Computed values

Within r2SCAN+rVV10, La₂CoN (Immm, No. 71) is found to have a C44 of 6.9 GPa, a C55 of 15.4 GPa and a C66 of 19.7 GPa.

AuSn (I4/mmm) was studied in r²SCAN (remark: elastically unstable), where its C11 equals 74.5 GPa, its C12 equals 84.4 GPa, its C13 equals 49.9 GPa, its C33 equals 146 GPa, its C44 equals -5.6 GPa and its C66 equals 51.9 GPa.

Within r²SCAN, GdSnO (P4/nmm, No. 129) is found to have a C11 of 132 GPa, a C12 of 51.1 GPa, a C13 of 50.3 GPa, a C33 of 116 GPa, a C44 of 22.1 GPa and a C66 of 67.4 GPa.

MnFeB2 (P21/m) was studied in r²SCAN, where its C44 equals 213 GPa, its C55 equals 177 GPa, its C66 equals 202 GPa, its C15 equals 2.1 GPa, its C25 equals 2.0 GPa and its C35 equals -0.2 GPa.

Within r²SCAN, BaPdF₅ (P-1, No. 2) is found to have a C11 of 63.0 GPa, a C12 of 27.7 GPa, a C13 of 34.2 GPa, a C22 of 79.1 GPa, a C23 of 35.9 GPa and a C33 of 58.3 GPa.

TaNb₂Ru₅ (Pbam, No. 55) was studied in r²SCAN, where its C44 equals 123 GPa, its C55 equals 124 GPa and its C66 equals 85.1 GPa.

Within r²SCAN, Ti₂MnCoIr₂Ga₂ (P-4m2, No. 115) is found to have a C11 of 316 GPa, a C12 of 76.0 GPa, a C13 of 164 GPa, a C33 of 204 GPa, a C44 of 125 GPa and a C66 of 43.0 GPa.

Within r²SCAN, Ca₂Au₃Zn₄Al (P-4m2, No. 115) is found to have a C11 of 82.2 GPa, a C12 of 65.1 GPa, a C13 of 75.7 GPa, a C33 of 125 GPa, a C44 of 25.1 GPa and a C66 of 24.4 GPa.

Within r²SCAN, Sc₂Pd₃Au₂ (C2/m, No. 12) is found to have a C11 of 215 GPa, a C12 of 124 GPa, a C13 of 99.8 GPa, a C22 of 188 GPa, a C23 of 125 GPa and a C33 of 190 GPa.

As measured, PtSe2 (layered, P-3m1) has a C33 of 31.8 GPa (film, low-frequency Raman and coherent phonon spectroscopy). Within r2SCAN+rVV10, 1T-PtSe2 (P-3m1) is found to have a C11 of 181 GPa, a C12 of 57.6 GPa, a C13 of 30.6 GPa, a C33 of 22.7 GPa, a C44 of 26.2 GPa and a C14 of -17.1 GPa.

Within r2SCAN+rVV10, SbAsSe₃ (Pnma, No. 62) is found to have a C11 of 38.5 GPa, a C12 of 23.5 GPa, a C13 of 22.5 GPa, a C22 of 93.6 GPa, a C23 of 18.3 GPa and a C33 of 41.6 GPa.

Within r²SCAN, Sr₃Ni₂Al₇ (R-3m, No. 166) is found to have a C11 of 115 GPa, a C12 of 29.3 GPa, a C13 of 42.2 GPa, a C33 of 123 GPa, a C44 of 46.5 GPa and a C14 of -2.3 GPa.